Calculated properties

BaAl2Hf2O8 (P-3)
functional: DFT (r2SCAN)
hole conductivity effective mass (directional harmonic mean): 4.726 m0
Hill-averaged shear modulus G_H: 25.30 GPa
E_VRH: 68.07 GPa
single-crystal elastic constant C11: 120.3 GPa
single-crystal elastic constant C12: 59.87 GPa

1T-TaS2
functional: DFT (LDA)
atomic volume: 17.6 A^3/atom
measured: TaS2 (Fmm2): volume = 35.06 Å³/atom (diffraction)

Ca2GaNbO6 (I4/m), on the lattice of Sr2GaNbO6
functional: HSE06+BSE
binding energy of the lowest zero-momentum exciton: 0.872 eV
lowest bright exciton energy: 4.628 eV
589 nm refractive index with excitonic contributions included: 2.215

rhombohedral HfCaN2 (R-3m), P2/m ordering
functional: DFT (r2SCAN)
energy relative to the ordered R-3m structure: -0.001 meV/atom